Within GFN1-xTB (tight binding), Ti3V2CN4 (R-3m) (+2.4% uniaxial strain along [11-20]) is found to have a volume of 8.5 Å³ per atom.

tetragonal CrB (I41/amd) was studied in CHGNet 0.3.0 (machine-learned potential), where its volume equals 8.3 Å³ per atom. Measurements on CrB (Cmcm) find a volume of 8.50 Å³/atom (diffraction).

tetragonal Si3CGe2 (I-4m2) was studied in r²SCAN+rVV10, where its volume equals 17.1 Å³ per atom.

trigonal CdZnSSe (P3m1) (ε_biax = -0.75% in the (0001) plane) was studied in DFT (LDA), where its volume equals 22.3 Å³ per atom.

Within GFN1-xTB (tight binding), hexagonal BAs (P63/mmc) is found to have a volume of 17.2 Å³ per atom. Measurements on BAs (F-43m) find a volume of 13.63 Å³/atom (diffraction).

hexagonal ordered Ta0.25Nb0.75N (P-6m2) was studied in DFT (r2SCAN), where its volume equals 10.9 Å³ per atom.

rhombohedral TiVO3 (R3c) was studied in DFT (LDA) (remark: not the ground state), where its volume equals 9.6 Å³ per atom.

Within LAK, fcc Pd (ε_biax = -1% in the (001) plane) is found to have a volume of 16.3 Å³ per atom. Experiment gives unstrained Pd (Fm-3m) a volume of 14.71 Å³/atom (diffraction).

Within DFT-PBEsol, orthorhombic ordered GaTe0.5S0.5 (Fmmm) (external pressure of 4 GPa) is found to have a volume of 21.2 Å³ per atom.

Within DFT-PBEsol, cubic KTaO3 (ε_biax = -1.2% in the (001) plane) is found to have a volume of 12.5 Å³ per atom. Experiment gives unstrained KTaO3 (Pm-3m) a volume of 12.69 Å³/atom (298 K, diffraction).

cubic ReZn (Pm-3m) was studied in DFT (r2SCAN), where its volume equals 13.8 Å³ per atom.

Pb2ZrSnO6 (Pmm2) (-1.5% uniaxial strain along [100]) was studied in SevenNet-0 (machine-learned potential), where its volume equals 14.6 Å³ per atom.

Within DFT (LDA), tetragonal Sr2HfSnO6 (P4/mmm) (external pressure of 9 GPa) is found to have a volume of 12.7 Å³ per atom.

zincblende InN was studied in DFT-PBE, where its volume equals 16.0 Å³ per atom. Experiment gives InN (P63mc) a volume of 15.39 Å³/atom (diffraction).

Within DFT (LDA), trigonal In4Te2SeS (P3m1) (ε_biax = -1% in the (0001) plane) is found to have a volume of 30.2 Å³ per atom.

Within DFT (LDA), hexagonal Pb4C3Ge (P63mc) is found to have a volume of 19.8 Å³ per atom.